DFT results

Crystal & Symmetry & Case & Theory & Remark & Result & expt. \\
\hline
Mg$_2$Pb$_3$S$_5$ & C2/m & - & N12 & - & calculated band gap E$_g$ 1.16 eV & - \\
ScTi$_4$Tl$_5$ & P4/mmm & - & PBEsol & doubtful & density of electronic states g(E) within roughly 0.2 eV on either side of the Fermi level 0.937 states/eV per atom; largest single-site spin moment (m$_{max}$) 0.000 μ_B & - \\
HfS$_4$Se$_2$Ti$_2$ & P-3m1 & - & rev-vdW-DF2 & - & density of electronic states g(E) within roughly 0.2 eV on either side of the Fermi level 0.201 states/eV per atom & - \\
Cu9Cd2Ge & P4/mmm & - & PBEsol & - & volume 12.9 Å³/atom & - \\
PtTe & P6$_3$/mmc & - & AM05 & - & volume 21.3 Å³/atom & volume = 19.93 Å³/atom (diffraction) \\
AuBaScTe$_3$ & Cmcm & -2.4% biaxial strain parallel to (001), zero out-of-plane strain & HSE06 & - & calculated band gap E$_g$ 0.83 eV & - \\
CdSn4Se5 & I4/m & at 3 GPa & LAK & - & calculated band gap E$_g$ 0.36 eV & - \\
O$_{10}$Si$_3$Sr$_4$ & I4/mmm & - & SevenNet-0 (machine-learned potential) & - & volume 11.0 Å³/atom & - \\